How well do first-principles methods describe NaNb3O8 (Ibam)?

### Volume
| source | value | notes |
|---|---|---|
| r²SCAN | 11.15 Å³/atom | calculated |
| lab | 11.08 Å³/atom | diffraction |